DFT results

Nb3FeCu (Fmmm, No. 69), under biaxial strain of -0.75% in the (001) plane
functional: r²SCAN
volume per atom: 16 Å^3/atom

Fe2CoPd (Cmmm, No. 65)
functional: PET-OMat-S (machine-learned potential)
VRH shear modulus G: 51.10 GPa
Hill-averaged Young's modulus: 139.3 GPa
ν_H: 0.363
polycrystalline longitudinal sound velocity: 5.130 km/s
speed of sound (shear waves, polycrystal): 2.378 km/s
Debye temperature from elastic constants: 341.5 K

molybdic oxide-II (P21/m, No. 11)
functional: HSE06+BSE
exciton binding energy (lowest direct state): 1.103 eV
lowest bright exciton energy: 2.996 eV
BSE refractive index at 589 nm: 2.489
experimental value: MoO3 (Pnma): refractive index 2.3

LN (R3m, No. 160)
functional: MACE-MPA-0 (machine-learned potential)
ΔE_f: -2.6 eV per atom
experimental value: LiNbO3 (rhombohedral, R3c): formation enthalpy -1342 kJ/mol, or -2.782 eV/atom (powder, 298 K, oxide melt solution calorimetry with thermochemical cycle)

Ta4IrAg3 (Pmmm, No. 47)
functional: PBEsol
density of electronic states g(E) within roughly 0.2 eV on either side of the Fermi level: 0.728 states/eV per atom
VRH shear modulus G: 75.05 GPa
Hill-averaged Young's modulus: 200.6 GPa
ν_H: 0.337
polycrystalline longitudinal sound velocity: 4.419 km/s
speed of sound (shear waves, polycrystal): 2.192 km/s

Sr5Bi2OTe (P4/mmm)
functional: GLLB-SC
hole effective mass (harmonic mean over directions): 0.255 m_0

K2CdGeSe3S (P2, No. 3)
functional: PBEsol
ΔE vs. Cm order: 0.440 meV per atom

NaCuHgSiS4 (I-4, No. 82)
functional: LDA
volume per atom: 20 Å^3/atom